DFT results

With GGA-PBEsol, we obtain for a neutral Pd vacancy (8-fold site) in LaPd5 (P6/mmm) (36-atom cell) an average displacement of first-nearest-neighbor atoms away from the defect site of -0.095 Å and a maximum displacement of a host atom from its unrelaxed position of 0.154 Å. With MACE-MPA-0 (machine-learned potential), we obtain for a neutral S-on-W antisite (site 2 of 2) in VW2NbS8 (P3m1) (36-atom cell, from the pure elements) (remark: doubtful: it includes the strain energy of another functional's geometry) an energy of formation of 4.79 eV. Calculations on a neutral vacant iron site (Va_Fe) in half-Heusler VFeSb (cell size N_atoms = 24) with GGA-PBEsol yield a calculated highest occupied to lowest unoccupied eigenvalue gap of 0.000 eV. Calculations on germanium incorporated on the boron sublattice (Ge_B) in rhombohedral CsBe₂BO₃F₂ (R32) (sublattice concentration 1/4) with GGA-PBE yield a substitutional energy of 4.52 eV. With HSEsol, we obtain for tetragonal CeHfO₄ (P4/mmm) a calculated VBM–CBM gap of 3.63 eV. With GGA-PBEsol, we obtain for a (100)-oriented tetragonal Ba₂TiMnSb₄ surface (I4̄m2) (11.1 Å thick film) (remark: doubtful) a net magnetization of 0.47 μ_B/atom. With PBEsol+D3(BJ), we obtain for SiGeO4 (Pnc2) (remark: doubtful: it includes the strain energy of another functional's geometry) a formation energy from the elements of -2.31 eV atom⁻¹. Calculations on neutral hydrogen at an interstitial site (Hᵢ) in rock-salt thallous bromide (Fm3̄m) (cell size N_atoms = 32) with GGA-PBEsol yield a maximum displacement of a host atom from its unrelaxed position of 0.426 Å. Calculations on monoclinic MgSnO₃ (magnesium metastannate) (C2/m) with GGA-PBEsol yield a formation energy from the elements of -2.13 eV atom⁻¹. With GGA-PBE, we obtain for a (112̄0)-oriented film of AgAl (ca. 9 Å thick, outermost aluminum exchanged for tin) a mean NN distance of 2.757 Å, a thickness d from the bottommost to the topmost atom of 8.124 Å and a nearest-neighbour separation between a substitutional atom and the host film of 2.890 Å. With PET-MAD-S 1.6 (machine-learned potential), we obtain for a neutral vacant molybdenum site (Va_Mo) (site 1 of 2) in monoclinic ordered W₀.₆Mo₀.₄N (Cm) (30-atom cell, μ_i = μ_i(pure element)) an energy of formation of -1.60 eV. Calculations on the (010) surface of Ge2Sb2Te5 (Cm) (6.0 Å film) with optB88-vdW (remark: doubtful: it includes the strain energy of another functional's geometry) yield a surface energy per unit area of 0.26 J/m². Calculations on a (001) film of ScSe (about 8 Å thick, with In for the outermost Sc) with GGA-PBEsol yield an E_vac − E_F of 4.31 eV. With SevenNet-0 (machine-learned potential), we obtain for monoclinic GeSiN₂O (Cm) an atomic volume of 13.1 Å^3/atom. With MACE-MPA-0 (machine-learned potential), we obtain for a (110)-oriented cubic CsKSnCl₆ surface (F4̄3m) (3.7 Å thick film) a surface energy per unit area of 0.11 J/m². With HSEsol, we obtain for trigonal TiSiC₂ (P3m1) a calculated largest E_g near the Fermi energy of 1.281 eV and a calculated highest occupied to lowest unoccupied eigenvalue gap of 1.281 eV. With GGA-PBEsol, we obtain for a (111) film of Pt (about 14 Å thick, with Au for the outermost Pt) a mean NN distance of 2.766 Å, a thickness d from the bottommost to the topmost atom of 11.61 Å and a nearest-neighbour separation between a substitutional atom and the host film of 2.882 Å. Calculations on a neutral vacant arsenic site (Va_As) (site 4 of 4) in monoclinic ordered Al₀.₅Ga₀.₅As (Cm) (36-atom cell, μ_i = μ_i(pure element)) with PET-OMat-S+D3(BJ) (machine-learned potential) yield an energy of formation of 3.43 eV. With SevenNet-0 (machine-learned potential), we obtain for Li4H3O3Cl (P21/m) an atomic volume of 11.4 Å^3/atom. Calculations on hexagonal NiCu₉ (P6̄m2) with EAM (force field) yield a C44 of 32.03 GPa and a ν (Hill average) of 0.345. Calculations on the (112̄0) face of trigonal LaLuO₃ (lanthanum lutetium oxide) (P3m1) (5.6 Å thick film) with revPBE yield an ionization potential of 3.65 eV. Calculations on 2H-SnS2 (P-3m1) with HSE yield a calculated E_g^dir of 2.689 eV. Measurements on it find a smallest direct gap of 2.88 eV (CdI2 type, single crystal, forbidden direct transitions, optical absorption). With r2SCAN+D3(BJ), we obtain for NbMo2WSe8 (Pmm2) a density ρ of 7.326 g cm⁻³, a mean NN distance of 2.537 Å, a lattice constant a of 3.344 Å, a unit-cell parameter b of 12.88 Å, a lattice constant c of 5.793 Å and an average distance from Mo to its 6 nearest neighbors of 2.537 Å. Calculations on monoclinic TaNbW₂Se₃S₅ (Pm) with r2SCAN+rVV10 yield a calculated VBM–CBM gap of 0.00 eV. With GGA-PBE, we obtain for polar orthorhombic zirconium oxide an atomic volume of 11.6 Å^3/atom. Measurements on ZrO2 (Pca21) find a volume of 11.28 Å³/atom (diffraction). With GGA-PBEsol, we obtain for the (100) surface of HfZrO4 (Pmmn) (3.6 Å film) a surface energy per unit area of 0.99 J/m². With GGA-PBE, we obtain for the (11-20) surface of InGaSb2 (P3m1) (4.5 Å film) (remark: doubtful: it includes the strain energy of another functional's geometry) a surface energy per unit area of 0.31 J/m². With GGA-PBEsol, we obtain for a (100)-oriented orthorhombic TaW₂ surface (Fmmm) (6.4 Å thick film) (remark: doubtful: the cell's symmetry or starting geometry may have kept it from a lower structure) a surface energy per unit area of 4.11 J/m². With SevenNet-l3i5 (machine-learned potential), we obtain for TlGaPAs (R3m) a formation energy from the elements of -0.09 eV atom⁻¹. With GGA-PBE, we obtain for a neutral Ge vacancy in a sheet of GeBi2Se2Te2 (28-atom cell) (remark: doubtful) a net spin magnetization integrated over the cell of 0.115 μ_B and a highest spin magnetic moment among all atomic sites of 0.008 μ_B. With r²SCAN, we obtain for lead incorporated on the molybdenum sublattice (Pb_Mo) in orthorhombic ordered W₀.₅Mo₀.₅Pt (Pmm2) (sublattice concentration 1/8) a substitutional energy of 2.43 eV. With rev-vdW-DF2, we obtain for a 2D form of hexagonal BAs (boron monoarsenide) (P6₃/mmc) (3L) an ionization potential of 5.14 eV.